First-principles data

* ZnPb₄S₃Se₂ in I4/mmm: PBEsol shear modulus (Hill average) 15.52 GPa, Young's modulus (Hill average) 41.42 GPa, elastic constant C11 79.54 GPa, elastic constant C12 44.08 GPa, elastic constant C13 9.36 GPa
* RuFe₂Al₃ in P4/mmm: PBEsol (remark: without LO-TO splitting) highest zone-center phonon frequency 349 cm-1
* Sr₂Y₄Au₄ZnAgIn₆ in Imm2, in the Ca₂Y₄Au₄ZnAgIn₆ lattice: HISS density of states within about 0.4 eV of the Fermi level 0.268 states/eV per atom
* Au₂GaSn₂ in Cmc2₁, -2.4% uniaxial strain parallel to [010]: r2SCAN lattice constant a 4.324 Å, lattice constant b 12.71 Å, lattice constant c 8.720 Å, density 9.717 g/cm³, mean distance to the nearest neighbour 2.684 Å, shortest distance from Ga to its first shell of neighbours 2.632 Å
* ZrPd₂NiSi₄ in Pm, (100) biaxial strain, ε∥ = +2.25%, ε⊥ = 0: r2SCAN density of states within about 0.2 eV of the Fermi level 0.439 states/eV per atom, energy relative to the unstrained cell 11.06 meV/atom, mean in-plane stress, positive in tension 3.114 GPa
* Sn₄HgSe₂Te₃ in R3m: PBEsol volume 28.3 Å³/atom
* MnCo₂Cu₄Pt in Fmm2: PBEsol formation energy 0.08 eV/atom
* WPd₆Au₂ in C2/m: r2SCAN density of states within about 0.2 eV of the Fermi level 0.739 states/eV per atom
* MgTaCo₂ in Fm3̄m, in the MgTaRu₂ lattice: r2SCAN+SOC net magnetic moment 0.26 μB/atom
* La₄PbAsTe₂ in P2/m: PBEsol density of states within about 0.2 eV of the Fermi level 0.386 states/eV per atom
* PdZn in Pmmn: HISS volume 14.6 Å³/atom; vs experiment: PdZn (P4/mmm): volume 14.06 Å³/atom (diffraction)
* Bi₂Mo₂O₇ in Fd3̄m: r2SCAN formation energy -1.73 eV/atom